sodium octafluoroprotactinate(V) (I4/mmm), Sr-for-Na substitution (Sr_Na) (site 1 of 2), 1 in 6 | B3LYP | calculated widest gap near the Fermi level: 5.781 eV | net spin moment of the cell: 1 μB | largest spin moment on one atom: 0.533 μB
Pd2Si (P-62m) | PET-MAD-S 1.6 (machine-learned potential) | volume: 14.1 Å³/atom; vs experiment: volume = 13.94 Å³/atom (diffraction)